DFT results

* orthorhombic Zn2MgO3 [Cmc21]: GGA-PBE calculated E_gap 1.71 eV; vs lab value: Zn2MgO3 (alloy, P63mc): band gap = 3.99 eV (film, optical transmission)
* Al4P3Sb [Amm2]: HSE calculated E_gap 1.07 eV
* hexagonal Nb4As2O [P-6m2], fixed Nb4P2O cell: MS2 calculated E_gap 0.00 eV
* monoclinic Ga4ScYN6 [Cm], -1.6% isotropic strain within the (100) plane: MS2 calculated E_gap 2.84 eV
* Cr3Se4 [C2/m], no spin: LDA calculated E_gap 0.00 eV
* kalsilite (AlKSiO4) [P63]: HSE06@PBE calculated E_gap 6.32 eV
* CdGeBr6, 2D sheet: GLLB-SC calculated E_gap 2.96 eV
* orthorhombic ordered In0.5Ga0.5N [Pna21]: LAK calculated E_gap 1.32 eV; vs lab value: In0.5Ga0.5N (alloy, wurtzite, P63mc): band gap = 1.75 eV (film, 295 K, optical absorption)